DFT results

| Compound | Space group | Case | measured | Theory | Calculated minimum direct energy gap [eV] |
|---|---|---|---|---|---|
| beta-InSe | No. 194 | (0001) biaxial strain, ε = -3% | InSe (P63/mmc): band gap = 1.34 eV (as the energy of the lowest free exciton, at 17 K, by optical absorption, on a single crystal) | HSE06@PBE | 1.546 |
| SnSSe | - | sheet | - | HSE03 | 1.730 |
| yttrium aluminum sulfide YAlS3 | No. 194 | under 2.5 GPa pressure | - | hybrid DFT (HSE06) | 2.115 |
| ordered Ba0.5Sr0.5HfO3 | No. 123 | under 7.5 GPa pressure | - | DFT-PBEsol | 3.780 |